First-principles data

Q: What does PBEsol give for monoclinic AlGaSc2O6 (space group Cm) (-1% [010] uniaxial strain)?
A: The atomic volume is 11 Å^3/atom.

Q: What does PBE give for fluorite TiO2?
A: The atomic volume is 9 Å^3/atom.
As measured, TiO2 (P42/mnm) has a volume of 10.40 Å³/atom (diffraction).

Task: estimate the LDA result for rhombohedral ordered In0.5Ga0.5S (space group R3m).
Answer: min. optical phonon freq. at Γ (imag. as negative) 57.49 cm-1

Q: What does GFN1-xTB (tight binding) give for GeSi2N4 (space group P21/m) (-3% biaxial strain in the (001) plane)?
A: The strain energy is 20.76 meV atom⁻¹ and the direction-averaged in-plane stress σip (positive for tension) is -9.643 GPa.